- O6TiZr2 (space group Immm, No. 71), at p = 4 GPa: PET-MAD-S 1.6 (machine-learned potential) volume 10.2 Å³/atom
- C3W4 (space group R-3m, No. 166): MACE-MPA-0 (machine-learned potential) elastic constant C11 450.1 GPa, elastic constant C12 234.2 GPa, elastic constant C13 285.7 GPa, elastic constant C33 490.1 GPa, elastic constant C44 -13.47 GPa
- AsGaS2Te (space group Imm2, No. 44): DFT-r2SCAN formation energy -0.18 eV/atom
- As3B5N2 (space group Imm2, No. 44), at p = 4 GPa: DFT-PBE volume 10.1 Å³/atom
- C15 HfCo2 (space group Fd-3m): optB88-vdW net magnetic moment 0.18 μB/atom
- tetragonal HfO3Sr (space group I4/mcm, No. 140), ε_biax = +4.5% in the (001) plane: DFT-PBE calculated smallest direct gap 3.814 eV; vs measured: HfO3Sr (Pnma): band gap = 6.1 eV (film, spectroscopic ellipsometry)
- SeTeW (space group P-6m2, No. 187), +3% biaxial (0001) strain at constant perpendicular cell length: rev-vdW-DF2 energy relative to the unstrained cell 22.60 meV/atom, mean in-plane stress, positive in tension 4.989 GPa
- Sb2Te3, sheet, both in-plane lattice constants changed by +1%: PBE+D3(BJ) energy relative to the unstrained cell 1.244 meV/atom, mean in-plane stress, positive in tension 0.774 N/m
- CdZn2O3 (space group Imm2): PW91 (remark: doubtful: it includes the strain energy of another functional's geometry) formation energy -1.47 eV/atom
- LaO6Sc2Y (space group Pm, No. 6), at p = 3 GPa: SCAN (remark: doubtful) mean electron effective mass 1.85 m_e
- spinel CdIn2Se4: DFT-r2SCAN Poisson's ratio (Hill average) 0.361, longitudinal speed of sound in a polycrystal 3.834 km/s, transverse speed of sound in a polycrystal 1.790 km/s, elastic Debye temperature 200.5 K
- PbSn (space group I-4m2, No. 119), at p = 1 GPa: DFT-r2SCAN density of states within about 0.2 eV of the Fermi level 0.518 states/eV per atom, mean Fermi velocity 12.45 10⁵ m/s